DFT results

Ag₈AuIn₂Sb (space group Amm2, #38), (001) plane strained biaxially by +0.8% by GGA-PBE → theoretical bandgap energy 0.0 eV
LuSeF (space group R-3m), on the lattice of LuSF by HSE06@PBE → theoretical bandgap energy 2.5 eV
zinc-blende Si₀.₅Ge₀.₅, applied [110]–[001] shear of +5.4% by PBE0 → theoretical bandgap energy 1.4 eV [experiment: Si0.5Ge0.5 (alloy, amorphous): optical gap = 1.45 eV (film, hydrogenated a-Si,Ge:H, about 50 at.% Ge, glow discharge, Tauc plot)]
AlBi₃Sc₂ (space group P6̄m2, #187), at the lattice parameters of Sc₂AlSb₃ by GGA-PBEsol → theoretical bandgap energy 0.0 eV
SnGeSe2, sheet, +4.8% biaxial strain in its plane by HSE06 → theoretical bandgap energy 2.0 eV
SnSe₂ (tin diselenide) (space group Fd3̄m, #227) by SCAN → theoretical bandgap energy 0.6 eV [experiment: SnSe2 (P-3m1): band gap = 1.2 eV (300 K, optical absorption)]
CFeIrTe (space group Pmn2₁, #31) by GGA-PBEsol → theoretical bandgap energy 0.0 eV
MoNbSeTe₃ (space group P3m1, #156) by r²SCAN → theoretical bandgap energy 0.0 eV
ordered Ga₀.₄Al₀.₆Sb (space group I4̄m2, #119), at 6 GPa by r²SCAN → theoretical bandgap energy 1.0 eV
InSbSeTe₂, nanosheet by GGA-PBEsol → theoretical bandgap energy 0.5 eV
CdIn₂Se₄ (cadmium indium selenide) (space group I4̄2m, #121), at 4.5 GPa by B3LYP → theoretical bandgap energy 1.8 eV [experiment: CdIn2Se4 (phase not stated) at ambient pressure: band gap = 1.55 eV (298 K)]
cubic Laves phase LaAl2 (space group Fd-3m), at 6 GPa by PBEsol+D3(BJ)+SOC → theoretical bandgap energy 0.0 eV [experiment: LaAl2 (Fd-3m) at ambient pressure: band gap = 0 eV (a metal, no gap)]
ordered Cd₀.₅Zn₀.₅Te (space group R3m, #160), (0001) plane strained biaxially by -4.5% by HSE06@PBE → theoretical bandgap energy 1.4 eV
Ga3AlPAs3 (space group R3m), +1% biaxial strain in the (0001) plane by PBE+D4 → theoretical bandgap energy 0.8 eV
BiCu₆In (space group Pmm2, #25), (001) plane strained biaxially by +1.5% by LDA → theoretical bandgap energy 0.0 eV
As₂Ge₂Te₅ (space group P3̄m1, #164), (0001) plane strained biaxially by +1.6% by LDA (remark: doubtful: the k-points may have missed a band edge, or a crossing of bands) → theoretical bandgap energy 0.2 eV
ordered Cd₀.₅Hg₀.₅Se (space group P4̄m2, #115), (001) plane strained biaxially by -0.5% by revPBE → theoretical bandgap energy 0.0 eV
ordered Mg₀.₅Cd₀.₅Cu₂SiSe₄ (space group Pm, #6) by HSE06 → theoretical bandgap energy 1.8 eV
ordered Ga₀.₂₅Al₀.₇₅N (space group P4̄3m, #215), (001) plane strained biaxially by -3% by SCAN → theoretical bandgap energy 3.8 eV [experiment: Ga0.25Al0.75N (alloy, wurtzite, P63mc): band gap = 5.25 eV (film, 300 K, deep-UV photoluminescence)]
ZrN (zirconium nitride) (space group P6₃/mmc, #194), (0001) in-plane biaxial strain of +1.6%, no out-of-plane cell relaxation by GGA-PBEsol → theoretical bandgap energy 0.0 eV [experiment: unstrained ZrN (phase not stated): band gap = 0 eV (metallic, no gap)]
4H-silicon carbide, uniaxial ε_[112̄0] = +2%, ε⊥ = 0 by LAK → theoretical bandgap energy 2.9 eV [experiment: unstrained SiC (4H, P63mc): band gap = 3.1 eV (298 K)]
MoS₄Ti (space group P6̄m2, #187), uniaxial ε_[11̄00] = -1.5%, ε⊥ = 0 by GFN1-xTB (tight binding) (remark: doubtful: it relaxed to a cell whose proportions differ from the given one's by over 8%) → theoretical bandgap energy 0.1 eV
LuSe (space group P63/mmc) by LDA → theoretical bandgap energy 0.0 eV
Cs₂CuI₆In (space group Fm3̄m, #225) by HSE06+D4 → theoretical bandgap energy 0.0 eV